Calculated properties

rhombohedral perovskite CrLaO3 (-1.5% biaxial strain in the (10-10) plane) was studied in CHGNet 0.3.0 (machine-learned potential), where its volume equals 12.1 Å³/atom. When unstrained CrLaO3 (R-3c) is measured, the volume is 11.79 Å³/atom (diffraction).
Mg4CdTe5 [P3m1] was studied in TPSS, where its calculated band gap equals 1.81 eV.